Computed values

optB88-vdW run on CsLi2ScBr6 (R-3, No. 148) finished: Voigt–Reuss–Hill shear modulus = 8.56 GPa, VRH-averaged elastic modulus E = 22.19 GPa, C11 = 36.34 GPa, C12 = 12.33 GPa, C13 = 9.79 GPa
DFT-r2SCAN run on PdCu2Ag (P4/mmm, No. 123) finished: C33 = 155.4 GPa, C44 = 79.25 GPa, Poisson's ratio (Voigt–Reuss–Hill average) = 0.372, longitudinal wave speed cL in a polycrystal = 4.460 km s⁻¹, transverse sound velocity vt of the polycrystalline aggregate = 2.013 km s⁻¹, Debye temperature from elastic constants = 281.6 K
DFT-PBEsol run on Ti6AlInN2 (Fm-3m, No. 225) finished: mean atomic volume = 14 Å^3/atom
DFT-PBEsol run on CsRbK2O4 (C2, No. 5) finished: transverse sound velocity vt of the polycrystalline aggregate = 1.804 km s⁻¹, Debye temperature from elastic constants = 218.0 K
r2SCAN+rVV10 run on Nb4Si3GeTe4 (I-42m, No. 121) finished: computed E_gap = 0.0 eV
DFT-PBEsol run on In4BP5 (R3m, No. 160) finished: ΔEf = 0.0 eV per atom
PET-OMat-S (machine-learned potential) run on In3P2Sb (I-4m2, No. 119) finished: mean atomic volume = 30 Å^3/atom
PET-MAD-S 1.6 (machine-learned potential) run on SrAuZn2Sn (Imm2, No. 44) finished: B0 = 59 GPa
DFT-PBEsol run on YNiGe (P63/mmc, No. 194), on the lattice of YNiSi finished: average distance from each atom to its closest neighbor = 2.516 Å, average distance from the Ge site to its 3 nearest neighbors = 2.269 Å
CHGNet 0.3.0 (machine-learned potential) run on A15 Mo3Sn (Pm-3n), -1% biaxial strain in the (001) plane finished: min. optical phonon freq. at Γ (imag. as negative) = 74.80 cm⁻¹
r2SCAN+D3(BJ)-ATM run on SrCu3SO3 (Pm, No. 6) finished: DOS near EF (about ±0.4 eV) = 0.305 states/eV per atom
r2SCAN-L run on Al4PBiSb2 (P-4m2) finished: mean atomic volume = 27 Å^3/atom
DFT-HSE06 run on ordered Si0.5Ge0.5 (P-6m2, No. 187), +1.2% shear strain between [0001] and [11-20] finished: computed E_gap = 1.0 eV [experimental value: Si0.5Ge0.5 (alloy, amorphous): optical gap 1.45 eV (film, hydrogenated a-Si,Ge:H, about 50 at.% Ge, glow discharge, Tauc plot)]
DFT-HSE06 run on In2AlNSb2 (P3m1) finished: min. optical phonon freq. at Γ (imag. as negative) = 31.07 cm⁻¹
DFT-PBEsol run on ScMoFe4 (F-43m, No. 216) finished: mean atomic volume = 13 Å^3/atom
DFT-HSE06 run on MgCdHg2SeTe3 (Cm, No. 8) finished: computed E_gap = 0.9 eV
DFT-PBEsol run on ZrRhBi (F-43m, No. 216), +2% biaxial strain in the (001) plane, other dimensions held (remark: doubtful) finished: static εr = 27
DFT (LDA) run on In2Al2PSb3 (R3m), -3% biaxial strain in the (0001) plane finished: computed E_gap = 0.0 eV
DFT-PBEsol run on ordered Hf1.5Zr0.5Pd (P4mm, No. 99) finished: min. optical phonon freq. at Γ (imag. as negative) = 62.73 cm⁻¹, 300 K lattice-scattering resistivity in the basal plane = 16.65 micro-ohm cm, 300 K lattice-scattering resistivity along c = 23.06 micro-ohm cm, electron-phonon coupling strength λ = 0.348, 300 K electron mean free path = 8.301 nm
Stillinger-Weber (force field) run on Hg6ZnS2Se5 (R3m, No. 160) (remark: without LO-TO splitting) finished: highest-frequency Γ mode without LO–TO splitting = 339 cm⁻¹
SCAN+rVV10 run on YRuIrSi2 (I-4m2, No. 119) finished: computed E_gap = 0.0 eV
DFT-PBEsol run on Sn2CuIn (P4/mmm) finished: C33 = 63.80 GPa, C44 = 11.42 GPa, direction-averaged Drude plasma frequency = 9.205 eV, intraband plasma frequency ωp (E ∥ ab) = 9.272 eV, intraband plasma frequency ωp (E ∥ c) = 9.070 eV, directionally averaged resistivity–mean free path product = 7.754 10⁻¹⁶ Ω m²
DFT-r2SCAN run on KNaLiVSe4 (I-4, No. 82) (remark: doubtful) finished: average electronic part of the relative permittivity = 5.263, n_avg (long-wavelength limit, mean over directions) = 2.294
DFT-r2SCAN run on pyrite-type MgO2 finished: mean atomic volume = 9 Å^3/atom
DFT-PBEsol run on CdAl2Se4 (Cccm, No. 66) finished: min. optical phonon freq. at Γ (imag. as negative) = -53.96 cm⁻¹
HSE12 run on VWRhAg (Pmmm, No. 47) finished: min. optical phonon freq. at Γ (imag. as negative) = 80.24 cm⁻¹
MACE-MPA-0 (machine-learned potential) run on AgCuNiSnTe4 (I-4, No. 82) (remark: without LO-TO splitting) finished: highest-frequency Γ mode without LO–TO splitting = 211 cm⁻¹
HSEsol run on Sc2ZnIn (Fm-3m, No. 225) finished: computed E_gap = 0.0 eV
DFT-PBEsol run on layered hexagonal MgMoN2, -0.8% uniaxial strain along [11-20] finished: mean atomic volume = 9 Å^3/atom [experimental value: unstrained MgMoN2 (P63/mmc): volume 9.68 Å³/atom (298 K, diffraction)]
DFT-PBEsol run on Ni3NCl2I (Pm) (remark: without LO-TO splitting) finished: highest-frequency Γ mode without LO–TO splitting = 750 cm⁻¹
DFT (LDA) run on cubic CdTe, -1% biaxial strain in the (110) plane finished: mean atomic volume = 33 Å^3/atom [experimental value: unstrained CdTe (F-43m): volume 34.01 Å³/atom (diffraction)]
r2SCAN+rVV10 run on Nb2PdNiZn2In2 (P-4m2, No. 115) finished: DOS near EF (about ±0.2 eV) = 0.768 states/eV per atom